First-principles data

| compound | space group | system | measured | theory | remark | result |
|---|---|---|---|---|---|---|
| TaNbW6 | Imm2 | (010) surface, 4.5 Å film | - | DFT-PBEsol | - | surface energy γ 3.30 J/m^2 |
| Cs5CuAs2(10-10) | #166 | 8.8 Å film | - | HSE12s | doubtful: it includes the strain energy of another functional's geometry | surface energy γ 0.23 J/m^2 |
| titanium monosulfide (TiS) | #187 | - | TiS (R-3m): volume 14.86 Å³/atom (diffraction) | DFT-PBEsol | - | volume 14.3 Å³ per atom |
| La3IrPt | #12 | Fe-on-Pt substitution, 1 in 6 | - | BEEF-vdW | doubtful: it includes the strain energy of another functional's geometry | substitutional energy 3.04 eV |